Computed values

With DFT (LDA), we obtain for β-silicon tetrabromide (+0.75% uniaxial deformation along [001]) a calculated smallest direct gap of 3.776 eV. Calculations on VNbO<sub>4</sub> (space group Cmmm) (at 4 GPa) with AM05 yield a magnetic moment of 0.30 μB per atom. With LDA (VWN), we obtain for CoPt<sub>2</sub>Ni<sub>3</sub>Si<sub>6</sub> (space group P4mm) a calculated band gap of 0.00 eV. Calculations on a sheet of GeSSe with DFT-PBE (remark: without LO-TO splitting) yield a highest zone-center phonon of 353 cm⁻¹. Calculations on TiNbC<sub>2</sub> (space group R-3m) with DFT-PBE yield a resistivity times mean free path, ρλ (in the basal plane) of 10.15 10⁻¹⁶ Ω m² and a resistivity times mean free path, ρλ (along c) of 9.766 10⁻¹⁶ Ω m². Calculations on AuCuSbBi (space group P3m1) with PET-OMat-S (machine-learned potential) yield a lowest optical phonon at the zone centre (negative if imaginary) of 53.55 cm⁻¹. Calculations on InGa<sub>2</sub>Sb<sub>3</sub> (space group Imm2) with PET-MAD-S 1.6 (machine-learned potential) yield a bulk modulus of 45 GPa. Calculations on In2Si2O7 (space group C2/m) with MACE-MPA-0 (machine-learned potential) yield a formation energy of -2.41 eV per atom. Calculations on CrReO<sub>6</sub> (space group P4/mmm) (at 10 GPa) with DFT (r2SCAN) yield a volume of 11.9 Å³ per atom. With DFT (r2SCAN), we obtain for La2MnAlO6 (space group P4/mmm) (remark: doubtful) a density of states within about 0.2 eV of the Fermi level of 0.077 states/eV per atom, a spin polarisation near the Fermi level of 78.17 % and a largest spin moment on one atom of 3.648 μB. With MACE-MPA-0 (machine-learned potential), we obtain for ordered CdS<sub>0.6</sub>Se<sub>0.4</sub> (space group R3m) a formation energy of -0.63 eV per atom. With DFT-PBE, we obtain for AuCuV<sub>2</sub>O<sub>4</sub> (space group P-6m2) (at 15 GPa) a magnetic moment of 0.11 μB per atom. With vdW-DF-cx, we obtain for MnNiS2 (space group R-3m) a magnetic moment of 0.76 μB per atom. Calculations on berlinite (AlPO4) (space group P3121) (on the lattice of GaPO4) with HSE06@PBE yield a calculated band gap of 7.67 eV. When unstrained AlPO4 (phase not stated) is measured, the optical gap is 8.1 eV. Calculations on ordered Hf<sub>0.5</sub>Zr<sub>0.5</sub>Br<sub>2</sub>Cl<sub>2</sub> (space group P2) (uniaxially strained by +3% along [100], zero transverse strain) with HSE06@PBE yield a calculated smallest direct gap of 4.410 eV. Calculations on ordered Ga<sub>0.2</sub>Al<sub>0.8</sub>P (space group Cm) ((001) plane strained biaxially by -2%) with GFN1-xTB (tight binding) yield an energy relative to the unstrained cell of 6.921 meV/atom and a mean in-plane stress, positive in tension of -2.616 GPa. Calculations on La2Au2GeIn (space group P3m1) with rSCAN yield a density of states within about 0.2 eV of the Fermi level of 0.552 states/eV per atom. Calculations on Zr<sub>3</sub>Mn<sub>3</sub>Bi<sub>2</sub> (space group R32) (magnetic ordering: ferromagnetic) with LDA (VWN) yield a density of states within about 0.4 eV of the Fermi level of 1.091 states/eV per atom, a spin polarisation near the Fermi level of -13.78 % and a largest spin moment on one atom of 2.434 μB. With MS2, we obtain for orthorhombic copper(II) selenide a density of states within about 0.4 eV of the Fermi level of 0.360 states/eV per atom. With PBE+U, we obtain for Sr<sub>2</sub>Ca<sub>2</sub>Mn<sub>3</sub>F<sub>14</sub> (space group P-62m) a magnetic moment of 0.24 μB per atom. Calculations on 2H-silicon carbide (space group P6<sub>3</sub>mc) (-0.5% uniaxial deformation along [0001]) with GFN1-xTB (tight binding) yield a volume of 11.3 Å³ per atom. Experimentally, unstrained SiC (P63mc) has a volume of 10.34 Å³/atom (diffraction). With DFT (LDA), we obtain for ordered YRuGe<sub>0.5</sub>Si<sub>0.5</sub> (space group Pmn2<sub>1</sub>) a density of states within about 0.4 eV of the Fermi level of 0.685 states/eV per atom. Calculations on In2SeS (space group Pmn21) (+0.8% biaxial strain in the (001) plane) with PBE+D3 yield a hole mass (harmonic mean over directions) of 0.590 m_e. Calculations on HfSn3O8 (space group P2) with MACE-MPA-0 (machine-learned potential) yield a formation energy of -2.27 eV per atom. With DFT-PBEsol, we obtain for L10 NiPt a volume of 12.8 Å³ per atom. With optB88-vdW, we obtain for gold dioxide (AuO<sub>2</sub>) (space group R-3m) a density of states within about 0.2 eV of the Fermi level of 0.813 states/eV per atom, a mean Fermi velocity of 2.282 10⁵ m/s and an energy relative to the Fmmm (form 1) structure of -137.9 meV/atom. With DFT-PBEsol, we obtain for GeSiN<sub>2</sub>O (space group Cm) (-1.5% (001) biaxial strain, out-of-plane dimension fixed) an energy relative to the unstrained cell of 5.330 meV/atom and a mean in-plane stress, positive in tension of -4.077 GPa. Calculations on W<sub>2</sub>MoO<sub>9</sub> (space group Cmmm) (+3.6% (001) biaxial strain, out-of-plane dimension fixed) with DFT-PBE yield an energy relative to the unstrained cell of 49.44 meV/atom and a mean in-plane stress, positive in tension of 13.61 GPa. Calculations on GaAlO<sub>3</sub> (space group R-3) ((10-10) plane strained biaxially by -2.4%) with MACE-MPA-0 (machine-learned potential) yield an energy relative to the unstrained cell of 13.90 meV/atom and a mean in-plane stress, positive in tension of -10.12 GPa. With GFN1-xTB (tight binding), we obtain for ordered WS<sub>0.5</sub>Se<sub>1.5</sub> (space group P3m1) a hole mass (harmonic mean over directions) of 0.759 m_e. With DFT (r2SCAN), we obtain for Tl<sub>2</sub>Y<sub>2</sub>S<sub>3</sub>O (space group Pm) a volume of 24.7 Å³ per atom. Calculations on CoNi3B2 (space group Fmm2) (+1% uniaxial strain along [001]) with WC yield a density of states within about 0.2 eV of the Fermi level of 0.729 states/eV per atom, a spin polarisation near the Fermi level of -15.83 % and a largest spin moment on one atom of 0.580 μB.